With LDA, we obtain for InScN₂ in R3̄m a calculated bandgap of 1.76 eV.

Calculations on MgZnHgTe3 in Imm2 (+2% biaxial strain in the (001) plane) with SCAN yield a calculated bandgap of 0.81 eV.

Calculations on tetragonal PbTiO3 in P4mm (+1.6% uniaxial strain along [110]) with AM05 (remark: doubtful: it relaxed to a cell whose proportions differ from the given one's by over 8%) yield a calculated bandgap of 1.78 eV.

Calculations on Al₃Ga₂BN₆ in P3m1 (at the lattice parameters of In₂Al₃BN₆) with LDA yield a calculated bandgap of 2.26 eV.

Calculations on NbTaLi₂O₆ in P4mm with PBE0@PBE yield a calculated bandgap of 4.43 eV.

Measurements on K3Sb (P63/mmc) find a band gap of 1.1 eV (α). Calculations on hexagonal potassium antimonide with GW (G0W0@PBE) yield a calculated bandgap of 0.83 eV.

Calculations on an atomically thin sheet of MoTaS₄ (uniaxially strained in-plane by +0.5%, normal to a shortest lattice vector) with PBEsol yield a calculated bandgap of 0.00 eV.

As measured, unstrained PbLi2GeS4 (tetragonal, I-42m) has a band gap of 2.41 eV. With PBEsol, we obtain for PbLi₂GeS₄ in I4̄ (biaxially strained by -1% in the (001) plane) a calculated bandgap of 1.15 eV.

Calculations on Ta₃MnLi₂O₈ in R3m (+3% axial strain in the [0001] direction) with PBEsol yield a calculated bandgap of 0.00 eV.

With LDA, we obtain for TiSi₂GeO₈ in P1̄ (at the lattice parameters of SnSi₂GeO₈) a calculated bandgap of 1.47 eV.

In the lab, Si0.5Ge0.5 (alloy, amorphous) shows an optical gap of 1.45 eV (film, hydrogenated a-Si,Ge:H, about 50 at.% Ge, glow discharge, Tauc plot). With PBEsol, we obtain for SiGe in P3m1 a calculated bandgap of 0.37 eV.

Calculations on MgInAlO4 in R3m (at 4.5 GPa) with PBEsol yield a calculated bandgap of 2.73 eV.

In experiments on Ga0.6In0.4As (alloy, F-43m), the band gap is 0.9 eV (polycrystal, direct, n-type, extrapolated to 0 K, optical absorption). With LDA, we obtain for Ga₃In₂As₅ in I4̄m2 a calculated bandgap of 0.00 eV.

Experiment gives unstrained CsPbBr1.5Cl1.5 (alloy, Pnma) a band gap of 2.72 eV. Calculations on Pb₂Cs₂Cl₃Br₃ in Pmmm (+2.4% [010] uniaxial strain, lateral dimensions fixed) with HSE06@PBE yield a calculated bandgap of 2.10 eV.

With r2SCAN, we obtain for NaBiHf2O6 in R3 (on the lattice of NaBiTi2O6) a calculated bandgap of 3.17 eV.

With PBE, we obtain for Ga₄P₃Sb in Amm2 (+1.5% axial strain in the [100] direction) a calculated bandgap of 0.00 eV.

Calculations on Al₂GaSb₃ in P3m1 with PBE0@PBE yield a calculated bandgap of 1.74 eV.

With HSE06, we obtain for 1T-MnTe2 in P-3m1 a calculated bandgap of 0.00 eV.

Calculations on Ni₃Au₃Mn₂ in P4̄m2 (at the lattice parameters of Mn₂Pd₃Ni₃) with LDA yield a calculated bandgap of 0.00 eV.

Calculations on GaIn₃Te₂S₂ in P3m1 ((0001) biaxial strain, ε_∥ = +1.5%, ε_⊥ = 0) with PBE+D3(BJ) yield a calculated bandgap of 0.31 eV.

With RPBE, we obtain for TiWO₄ in Pnc2 a calculated bandgap of 0.00 eV.

With PBE0, we obtain for BAlAsSb in P3m1 a calculated bandgap of 1.86 eV.

With AM05, we obtain for CuZn5O6 in P3m1 a calculated bandgap of 0.00 eV.

With HSE06, we obtain for an atomically thin sheet of W₃S₅Te a calculated bandgap of 2.38 eV.